DFT results

GGA-PBE gives ordered ZnS0.5Te0.5 (No. 160) (+2.25% [0001] uniaxial strain, lateral dimensions fixed) a mean NN distance of 2.458 Å, a shortest bond length from Zn to its first coordination sphere of 2.373 Å and a d_max from Zn to its first coordination shell of 2.698 Å.

GGA-PBEsol gives Sr2TiTaO6 (No. 123) a unit cell dimension a of 3.967 Å, a lattice parameter c of 7.938 Å, a calculated density of 6.646 g/cc, a mean NN distance of 2.126 Å, a shortest bond length from O to its first coordination sphere of 1.983 Å and a d_max from O to its first coordination shell of 1.986 Å.

GGA-PBE gives ordered Hf0.5Zr0.5O2 (No. 123) (at 8 GPa) a unit cell dimension a of 3.566 Å, a lattice parameter c of 5.044 Å, a calculated density of 8.640 g/cc, a mean NN distance of 2.180 Å, a shortest bond length from Zr to its first coordination sphere of 2.190 Å and a d_max from Zr to its first coordination shell of 2.190 Å.

PBE+D3(BJ) predicts that TaMoS4 (P-6m2) (-2.4% biaxial strain in the (0001) plane) has a unit cell dimension a of 3.149 Å, a lattice parameter c of 12.08 Å, a calculated density of 6.485 g/cc, a mean NN distance of 2.416 Å, a shortest bond length from Mo to its first coordination sphere of 2.398 Å and a d_max from Mo to its first coordination shell of 2.398 Å.

PBE+D3 gives GaInAsSb (No. 25) a computed bandgap energy of 0.00 eV.

SevenNet-l3i5 (machine-learned potential) predicts that BiPb2TaO6 (Amm2) has a softest optical mode frequency at q = 0 (negative if unstable) of 31.87 cm^-1.

AM05 predicts that ZnIn2 (No. 140) (+0.8% uniaxial deformation along [001]) has a volume of 21.7 Å³/atom.

PBE+D3(BJ) gives AlB3N4 (Imm2) a volume of 10.3 Å³/atom.

DFT-LDA gives NaLiI6O16 (No. 81) (remark: doubtful) a mh* (harmonic average over directions) of 3.585 m_e.

r²SCAN gives Nb2CuAl (Pmmm) (-0.5% biaxial strain in the (001) plane) a unit cell dimension a of 2.816 Å, a unit-cell parameter b of 3.998 Å, a lattice parameter c of 5.563 Å, a calculated density of 7.327 g/cc, a mean NN distance of 2.757 Å and a shortest bond length from Al to its first coordination sphere of 2.781 Å.

GGA-PBE predicts that CsRbZrCl6 (No. 216) has a volume of 33.1 Å³/atom.

GGA-PBEsol predicts that FeCoSn2 (No. 10) has a volume of 16.7 Å³/atom.

GGA-PBE gives Sr2ZrPbO6 (I4/m) a computed bandgap energy of 2.41 eV.

GGA-PBEsol gives a nanosheet of SbVTe4 (+1.5% in-plane uniaxial strain perpendicular to the shortest lattice vector) a magnetization M of 0.15 μB per atom.

PET-MAD-S 1.6 (machine-learned potential) gives rock-salt barium sulphide (No. 225) (-2% uniaxial deformation along [001]) a volume of 32.6 Å³/atom. In experiments on unstrained BaS (Fm-3m), the volume is 32.58 Å³/atom (diffraction).

GGA-PBEsol gives Ti4C3N (No. 166) (+1.2% (0001) biaxial strain) a unit cell dimension a of 3.059 Å, a lattice parameter c of 29.40 Å, a calculated density of 5.048 g/cc, a mean NN distance of 2.134 Å, a shortest bond length from N to its first coordination sphere of 2.161 Å and a d_max from N to its first coordination shell of 2.161 Å.